{"compound": "Cu8In", "space_group": "I4/mmm, tetragonal", "method": "LDA", "remark": "doubtful: it includes the strain energy of another functional's geometry", "formation energy [eV/atom]": 0.05}
{"compound": "Hf2WAl3", "space_group": "R-3m, rhombohedral", "method": "HISS", "density of states within about 0.4 eV of the Fermi level [states/eV per atom]": 0.412, "shear modulus (Hill average) [GPa]": 114.7, "Young's modulus (Hill average) [GPa]": 278.1, "elastic constant C11 [GPa]": 296.3, "elastic constant C12 [GPa]": 83.76, "elastic constant C13 [GPa]": 95.28}
{"compound": "D022 MoNi3", "space_group": "I4/mmm", "system": "neutral Mo-on-Ni antisite (site 1 of 2), 36-atom cell", "method": "r²SCAN", "mean outward shift of the defect site's first shell of neighbours [Å]": 0.039, "largest shift of a host atom [Å]": 0.065}
{"compound": "Mg3HgTe4", "space_group": "P-43m, cubic", "method": "PBEsol+D3", "volume [Å³/atom]": 32.6}
{"compound": "Mn3WO6", "space_group": "R3, rhombohedral", "system": "neutral vacant manganese site (site 2 of 3), 40-atom host supercell, chemical potentials taken from the elemental phases", "method": "PBEsol", "formation energy [eV]": 0.24}
{"compound": "ZrTi2Ni9", "space_group": "C2/m, monoclinic", "method": "PBEsol", "density of states within about 0.4 eV of the Fermi level [states/eV per atom]": 0.324}
{"compound": "M-yttrium tantalate", "space_group": "C2/c, monoclinic", "measured": "band gap = 5.0 eV (transmittance)", "method": "HSEsol", "calculated smallest direct gap [eV]": 5.835}
{"compound": "Y2Ni2Ga", "space_group": "Immm, orthorhombic", "system": "(100) surface plane, 8.3 Å thin film", "method": "r2SCAN-L", "work function [eV]": 3.47}
{"compound": "La2ScTiO6", "space_group": "P21/c, monoclinic", "system": "(010) surface plane, 5.7 Å thin film", "method": "r²SCAN", "magnetic moment [μB/atom]": 0.10}
{"compound": "copper(II) hexafluorosilicate", "space_group": "P-1, triclinic", "system": "oxygen substituting for fluorine (site 1 of 3), 16.7% O-doped", "method": "WC", "net spin moment of the cell [μB]": 2, "largest spin moment on one atom [μB]": 0.785}
{"compound": "CsLiI2", "space_group": "Immm, orthorhombic", "system": "(100) surface plane, 11.7 Å thin film", "method": "r²SCAN", "electron affinity [eV]": 1.41}
{"compound": "Sc4S", "space_group": "R-3m", "system": "(10-11) surface, 5.8 Å film", "method": "PBEsol", "remark": "doubtful: the cells may differ in a second way, such as a distortion that only some of them made, so their differences needn't come from the stated change", "work function [eV]": 3.44}